With rigid-ion Morse (force field), we obtain for SnTiO$_4$ [Cc, monoclinic] (remark: doubtful) a volume per atom of 26.0 Å³ per atom. With PET-MAD-S 1.6 (machine-learned potential), we obtain for pavonite (AgBi$_3$S$_5$) (biaxial ε$_∥$ = -1.5%, (100) plane) a volume per atom of 24.9 Å³ per atom. Experimentally, unstrained AgBi3S5 (C2/m) has a volume of 24.56 Å³/atom (293 K, diffraction). With PET-OMat-S (machine-learned potential), we obtain for Sc$_4$PbAsTe$_2$ [P2/m, monoclinic] a volume per atom of 24.7 Å³ per atom. With PBEsol, we obtain for Cu$_2$MnAlO$_4$ [P$\bar{3}$m1, trigonal] (remark: doubtful) a volume per atom of 9.9 Å³ per atom.